| compound | symmetry | system | theory | volume per atom [Å³/atom] | lab value |
|---|---|---|---|---|---|
| Zr₃SiN | #63 | - | DFT (r2SCAN) | 16.6 | - |
| Pt₇Cu₃Al₂ | #12 | - | DFT (r2SCAN) | 14.2 | - |
| Ni₁₂Ir₄Ge₁₀BAs₅ | #1 | - | r2SCAN-L | 14.2 | - |
| NaNbO₃ | #13 | - | DFT (r2SCAN) | 14.2 | NaNbO3 (Pbcm): volume = 11.88 Å³/atom (diffraction) |
| LaVO₄ | #14 | - | hybrid DFT (HSE06) | 13.9 | volume = 13.91 Å³/atom (diffraction) |
| Sc₃Mn₄Fe₁₄In₄Sn₁₄ | #38 | - | DFT (r2SCAN) | 17.4 | - |
| Ca₄Pd₁₆Al₄B | #123 | no spin | DFT (r2SCAN) | 15.7 | - |
| KCa₆O₆(O₂) | #2 | - | DFT (r2SCAN) | 15.0 | - |
| KAlAs₂S₅ | #1 | - | DFT (r2SCAN) | 25.8 | - |
| AgBi₂TaO₄(TeO₃)₂ | #2 | - | hybrid DFT (HSE06) | 14.9 | - |
| Tm₂V₂O₇ | #2 | - | r2SCAN+U | 14.0 | - |
| LaBi8Fe7(BO3)16 | P-1 | - | r2SCAN+U | 11.1 | - |
| Sc₃Mn₁₈Sn₁₉ | #12 | - | DFT (r2SCAN) | 19.2 | - |
| W₅Ni₂Rh₃Ir₆ | #6 | - | DFT (r2SCAN) | 14.1 | - |
| WSi | #123 | - | DFT (r2SCAN) | 14.0 | - |
| VCoSi | #62 | - | DFT (r2SCAN) | 11.9 | volume = 12.23 Å³/atom (293 K, diffraction) |
| FeRhIrGe | #119 | - | DFT (r2SCAN) | 13.6 | - |
| CsAlTe2 | C2/c | - | r2SCAN+rVV10 | 40.0 | - |
| CsLiHfSe₃ | #63 | - | r2SCAN+rVV10 | 26.6 | - |
| AgZn3AlTeS4 | P1 | - | DFT (r2SCAN) | 21.9 | - |
| Ra₃Ge₂Si₂Se | #108 | - | r2SCAN+rVV10 | 33.0 | - |
| Y2MgHfTe6 | P-31m | - | r2SCAN+rVV10 | 31.6 | - |
| ScTa₂WC₄ | #123 | - | DFT (r2SCAN) | 11.0 | - |
| Cu(N₂)(AsF₆) | #14 | - | r2SCAN+rVV10 | 13.1 | - |
| CsAuU₂V₂O₁₂ | #7 | - | DFT (r2SCAN) | 17.9 | - |
| InSbO₂F₄ | #14 | - | r2SCAN+rVV10 | 12.7 | - |
| AlTa₂CS₂ | #194 | - | r2SCAN+rVV10 | 14.5 | - |
| CuGe₆Te₇ | #148 | - | r2SCAN+rVV10 | 28.4 | - |
| MgSi₂C₂ | #166 | - | DFT (r2SCAN) | 11.3 | - |
| Hf6Zr4SnO21 | P-1 | - | DFT (r2SCAN) | 12.1 | - |
| Al₃MoO₆ | #155 | - | r2SCAN+U | 9.3 | - |
| Ba3H2Si2O6 | P3 | - | r2SCAN+rVV10 | 17.5 | - |